Simulation summary

1. SrInGeH [P3m1]: DFT-HSE06 volume per atom 22.0 Å^3/atom
2. MoCo [P4/mmm], under biaxial strain of +2% in the (001) plane, other dimensions fixed: DFT (LDA) lowest optical-branch frequency at the BZ center (negative for an imaginary mode) 168.9 cm⁻¹
3. SrCa$_{4}$CdSe$_{6}$ [C2/m]: DFT-r2SCAN lowest optical-branch frequency at the BZ center (negative for an imaginary mode) 54.23 cm⁻¹, average high-frequency dielectric constant 5.505, mean long-wavelength refractive index 2.346
4. ordered Cd$_{0.2}$Zn$_{0.8}$S$_{0.4}$Te$_{0.6}$ [R3m], biaxially strained by -0.8% in the (10-10) plane: DFT-HSE06 out-of-plane strain normal to (10-10) 0.666 %
5. TiRhAs [F-43m]: HLE17 calculated minimum direct band gap 1.736 eV
6. T′-La2CuO4 [I4/mmm], +3% biaxial strain in the (110) plane: HISS volume per atom 14.9 Å^3/atom; vs experiment: unstrained La2CuO4 (Cmce): volume = 13.63 Å³/atom (diffraction)
7. ZrSe2 [R-3m], on the lattice of ZrS2: vdW-DF-cx density of states N(E) averaged over approximately E$_{F}$ ± 0.2 eV 0.125 states/eV per atom
8. MgAl$_{2}$TiO$_{6}$ [R3], -1.2% uniaxial strain parallel to [0001]: DFT-r2SCAN (remark: without LO-TO splitting) maximum zone-center phonon frequency (no LO-TO splitting) 735 cm⁻¹
9. Lu3NbO7 [Cmcm], on the lattice of La3NbO7: DFT-PBEsol (remark: without LO-TO splitting) maximum zone-center phonon frequency (no LO-TO splitting) 844 cm⁻¹
10. FeNbF6 [Fm-3m], +1% biaxial strain in the (001) plane: MVS density of states N(E) averaged over approximately E$_{F}$ ± 0.2 eV 0.610 states/eV per atom, spin polarization ratio near the Fermi energy -100 %, largest on-site spin moment 3.796 Bohr magnetons
11. Hg$_{4}$O$_{2}$TeS [Cm]: DFT-HSE06 (remark: doubtful: it includes the strain energy of another functional's geometry) ΔH$_{mix}$ relative to Hg$_{2}$OS (Cm) and Hg$_{2}$OTe (Cm) 9.971 meV atom⁻¹
12. LiH (lithium hydride) [R3m], under biaxial strain of -4.5% in the (0001) plane, other dimensions fixed: DFT (LDA) E(ε) − E(0) 15.18 meV atom⁻¹, average in-plane stress (σ$_{xx}$ + σ$_{yy}$)/2 (tensile > 0) -6.554 GPa
13. HfSeH$_{2}$ [R3m], biaxially strained by -0.75% in the (0001) plane: MACE-MPA-0 (machine-learned potential) E(ε) − E(0) 1.006 meV atom⁻¹, average in-plane stress (σ$_{xx}$ + σ$_{yy}$)/2 (tensile > 0) -1.816 GPa
14. YAg$_{2}$Si$_{2}$ [I4/mmm]: DFT-HSE06 calculated band gap 0.00 eV
15. chalcopyrite silver aluminum telluride, biaxially strained by -0.8% in the (110) plane: DFT-PBEsol (remark: doubtful) static relative permittivity 10.8
16. 1T-hafnium disulfide, +3% [1-100]/[11-20] shear strain: r2SCAN+D3(BJ) E(ε) − E(0) 3.905 meV atom⁻¹, shear stress 1.866 GPa